* Li$_{2}$ZnGeTe$_{4}$ [I-42m]: HSE volume 29.5 Å³ per atom
* AlPbO$_{3}$ [P-31m], -1% [11-20] uniaxial strain: GGA-PBEsol volume 14.9 Å³ per atom
* GaAl$_{2}$N$_{3}$ [P3m1], at 3 GPa: PET-OMAD-S (machine-learned potential) volume 10.6 Å³ per atom
* NbRhCu$_{4}$ [F-43m], at 6 GPa: HSE volume 12.4 Å³ per atom
* RhIn$_{2}$ [I4/mcm]: HSE volume 20.1 Å³ per atom
* WPt2Cu [P4/mmm]: mBEEF volume 13.9 Å³ per atom
* Cs$_{2}$ZrBr$_{5}$I [I4mm]: GGA-PBEsol volume 36.5 Å³ per atom
* Cu2CdSnTe4 [I-42m], -1.6% uniaxial strain along [001]: MACE-MPA-0 (machine-learned potential) volume 31.1 Å³ per atom
* ordered In$_{0.25}$Al$_{0.75}$N [P3m1], +3% [0001] uniaxial strain: GGA-PBEsol volume 11.8 Å³ per atom
* HfPb$_{2}$ [Cmcm]: r²SCAN volume 25.0 Å³ per atom
* ZrIn$_{3}$ [I4/mmm], biaxial ε$_{∥}$ = +2.4%, (001) plane: MS-PBEl volume 23.1 Å³ per atom
* Zr$_{3}$Ti$_{3}$CoSe$_{2}$ [P-62m]: rev-vdW-DF2 volume 17.1 Å³ per atom
* NbRu$_{5}$ [P-62m]: GGA-PBEsol volume 14.0 Å³ per atom
* Cu$_{2}$SnCl$_{6}$ [R-3]: rVV10 volume 23.4 Å³ per atom
* RhO$_{2}$F$_{6}$ [P-1], at 2 GPa: rVV10 volume 12.3 Å³ per atom [lab value: RhO2F6 (P-1) at ambient pressure: volume 12.90 Å³/atom (diffraction)]
* LaScNi2Sn2 [P-3m1]: r²SCAN volume 20.9 Å³ per atom
* SrGa$_{2}$Se$_{2}$Te$_{2}$ [Cccm]: vdW-DF3-opt1 volume 29.3 Å³ per atom
* MoCu2 [P6/mmm]: EAM (force field) volume 13.9 Å³ per atom
* Cu$_{2}$SnSb [R-3m]: LDA volume 18.5 Å³ per atom
* Sr$_{3}$As$_{2}$P [P-62m]: TM volume 29.5 Å³ per atom
* Ta$_{2}$Nb$_{4}$AsP$_{5}$ [Cm]: GGA-PBEsol volume 15.8 Å³ per atom
* RhCo$_{4}$ [I4/m]: r2SCAN+rVV10 volume 11.5 Å³ per atom
* CdIn$_{4}$As$_{4}$Se [R3m]: PET-MAD-S 1.6 (machine-learned potential) volume 28.5 Å³ per atom
* AuAg$_{3}$ [I4/mmm], biaxial ε$_{∥}$ = -3%, (001) plane: MACE-MPA-0 (machine-learned potential) volume 17.7 Å³ per atom
* 10H-zinc monosulfide [P6$_{3}$mc]: SevenNet-l3i5 (machine-learned potential) volume 20.2 Å³ per atom [lab value: volume 19.76 Å³/atom (10-layer polytype, diffraction)]
* ordered Mg$_{0.25}$Zn$_{0.75}$Te [P-4m2]: GGA-PBEsol volume 29.2 Å³ per atom
* NbAl [Cmcm]: PET-OMat-S (machine-learned potential) volume 17.1 Å³ per atom
* PdCo$_{2}$Sn$_{4}$ [R-3m]: LDA volume 18.2 Å³ per atom
* Ti$_{6}$NiAs$_{2}$ [P-62m]: LDA volume 14.8 Å³ per atom
* GaAl3As2P2 [P3m1]: GGA-PBEsol volume 21.5 Å³ per atom
* Hf$_{2}$GaSb$_{3}$ [P-4m2]: HSE volume 22.0 Å³ per atom
* half-Heusler ScPdSb: PET-OMat-S (machine-learned potential) volume 21.6 Å³ per atom